{"formula": "LuPd5Al2 intermetallic", "sg": "I4/mmm", "xc": "SevenNet-0 (machine-learned potential)", "volume [Å³ per atom]": 15.8}
{"formula": "CuYS2", "sg": "P-4m2", "xc": "LAK", "formation energy [eV per atom]": -1.48}
{"formula": "cesium gold iridium chloride Cs2AuIrCl6", "sg": "Fm-3m", "xc": "HSE", "computed band gap [eV]": 1.44}
{"formula": "Ta6FeAlGa intermetallic", "sg": "P-6", "xc": "r²SCAN", "computed band gap [eV]": 0.00}
{"formula": "CsPo", "sg": "Pbam", "case": "+1% biaxial strain in the (001) plane", "xc": "GGA-PBEsol", "volume [Å³ per atom]": 45.3}
{"formula": "Ga2SSeTe", "sg": "Pm", "xc": "r2SCAN+D3(BJ)", "mean distance from the Ga site to its 6 nearest neighbours [Å]": 2.753}
{"formula": "Mo3GeSi5", "sg": "I4mm", "xc": "r²SCAN", "lattice constant a [Å]": 3.223, "lattice constant c [Å]": 23.66, "density [g/cm³]": 6.767, "mean distance to the nearest neighbour [Å]": 2.592, "shortest distance from Mo to its first shell of neighbours [Å]": 2.606, "longest distance from Mo to its first shell of neighbours [Å]": 2.763}
{"formula": "TlInSe2", "sg": "I4/mcm", "case": "on the lattice of TlInTe2", "xc": "GGA-PBEsol", "computed smallest direct gap [eV]": 0.809, "experiment": "TlInSe2 (TlSe type, I4/mcm): smallest direct gap = 1.36 eV (single crystal, forbidden direct transition, extrapolated to zero pressure, optical absorption)"}
{"formula": "ordered MnSi0.5Ge0.5", "sg": "P21", "xc": "r²SCAN", "remark": "doubtful", "volume [Å³ per atom]": 12.6}
{"formula": "AgTeS2", "sg": "Pmn21", "case": "at 3 GPa", "xc": "r²SCAN", "density of states within about 0.2 eV of the Fermi level [states/eV per atom]": 0.212}
{"formula": "Au5Cu3 intermetallic", "sg": "I4mm", "xc": "HSE", "bulk modulus [GPa]": 140}
{"formula": "titanium tantalum carbide Ti2TaC", "sg": "P63/mmc", "case": "at 10 GPa", "xc": "r2SCAN+SOC", "volume [Å³ per atom]": 13.6}
{"formula": "CdAu2SiSe4", "sg": "I-42m", "xc": "HSE", "remark": "doubtful: it includes the strain energy of another functional's geometry", "formation energy [eV per atom]": -0.31}
{"formula": "CoPtNi3Al3 intermetallic", "sg": "P4mm", "xc": "HSE", "elastic constant C33 [GPa]": 221.9, "elastic constant C44 [GPa]": 134.1, "Poisson's ratio (Hill average)": 0.342, "longitudinal speed of sound in a polycrystal [km/s]": 5.672, "transverse speed of sound in a polycrystal [km/s]": 2.780, "elastic Debye temperature [K]": 408.2}
{"formula": "Hf6NO", "sg": "P3", "xc": "GGA-PBEsol", "formation energy [eV per atom]": -1.22}
{"formula": "AuIn2SnBi intermetallic", "sg": "P3m1", "case": "+1.5% biaxial strain in the (0001) plane", "xc": "GGA-PBEsol", "density of states within about 0.2 eV of the Fermi level [states/eV per atom]": 0.460, "energy relative to the unstrained cell [meV/atom]": 2.287, "mean in-plane stress, positive in tension [GPa]": 0.881}
{"formula": "PtI2Br", "sg": "C2/c", "case": "-1% biaxial strain in the (001) plane", "xc": "MACE-MPA-0 (machine-learned potential)", "volume [Å³ per atom]": 34.7}
{"formula": "Te2Se", "sg": "R3m", "case": "at 1.5 GPa", "xc": "HSE06+D3", "lattice constant a [Å]": 3.993, "lattice constant c [Å]": 18.86, "density [g/cm³]": 6.393, "mean distance to the nearest neighbour [Å]": 2.857, "shortest distance from Se to its first shell of neighbours [Å]": 2.804, "longest distance from Se to its first shell of neighbours [Å]": 2.804}
{"formula": "Ni3Hf3Ge2Si", "sg": "P-62m", "case": "+2.4% biaxial strain in the (10-10) plane", "xc": "r²SCAN", "lattice constant c [Å]": 3.867, "density [g/cm³]": 10.73, "mean distance to the nearest neighbour [Å]": 2.520, "shortest distance from Ni to its first shell of neighbours [Å]": 2.430, "longest distance from Ni to its first shell of neighbours [Å]": 3.074, "strain normal to the (10-10) plane [%]": -2.342}
{"formula": "B2 RuAl", "sg": "Pm-3m", "xc": "HSE", "density of states within about 0.2 eV of the Fermi level [states/eV per atom]": 0.510, "mean Fermi velocity [10⁵ m/s]": 9.056}
{"formula": "NbAs2", "sg": "C2/m", "case": "started as C2/m", "xc": "r²SCAN", "lattice constant a [Å]": 9.370, "lattice constant b [Å]": 3.415, "lattice constant c [Å]": 7.836, "density [g/cm³]": 7.386, "mean distance to the nearest neighbour [Å]": 2.609, "β of the conventional cell [°]": 119.5, "experiment": "a = 9.356, b = 3.382, c = 7.797 Å (powder XRD, on the paper's own axes), density = 7.41 g/cm³ (monoclinic)"}
{"formula": "sodium lanthanum titanium oxide NaLaTi2O6", "sg": "P4/mmm", "xc": "SevenNet-0 (machine-learned potential)", "formation energy [eV per atom]": -3.08}
{"formula": "Ti2Au2AlGa", "sg": "P-4m2", "xc": "GGA-PBEsol", "remark": "without LO-TO splitting", "highest zone-center phonon frequency [cm⁻¹]": 313}
{"formula": "AcLaBa2O4Br2", "sg": "Amm2", "xc": "HSE", "computed band gap [eV]": 4.42}
{"formula": "Hf4Ni4BiSb3", "sg": "Pmm2", "xc": "rVV10", "volume [Å³ per atom]": 21.9}
{"formula": "Mg3CdZn2Se6", "sg": "Cm", "case": "on the lattice of Mg3CdZn2S6", "xc": "HSE", "mean distance to the nearest neighbour [Å]": 2.406, "mean distance from the Se site to its 4 nearest neighbours [Å]": 2.435}
{"formula": "C3H12AlN", "sg": "R3m", "xc": "DFT-LDA", "remark": "doubtful", "mean electron effective mass [electron masses]": 1.87}
{"formula": "Zn5Hg2S5Se2", "sg": "R3m", "case": "+1.6% biaxial strain in the (0001) plane, other dimensions held", "xc": "GGA-PBEsol", "mean electron effective mass [electron masses]": 0.08}
{"formula": "stannite-type SnZnCu2S4", "case": "+0.75% uniaxial strain along [110]", "xc": "GGA-PBEsol", "energy relative to the unstrained cell [meV/atom]": 0.265, "uniaxial stress, positive in tension [GPa]": 0.660}
{"formula": "WNi7 intermetallic", "sg": "P-6m2", "xc": "GGA-PBEsol", "elastic constant C44 [GPa]": 74.40, "Poisson's ratio (Hill average)": 0.329, "longitudinal speed of sound in a polycrystal [km/s]": 5.829, "transverse speed of sound in a polycrystal [km/s]": 2.946, "elastic Debye temperature [K]": 442.7}
{"formula": "K2TeCl4Br2", "sg": "I4/mmm", "xc": "r²SCAN", "mean electron effective mass [electron masses]": 0.51}
{"formula": "LiMgPtAs", "sg": "F-43m", "xc": "WC", "density of states within about 0.2 eV of the Fermi level [states/eV per atom]": 0.149}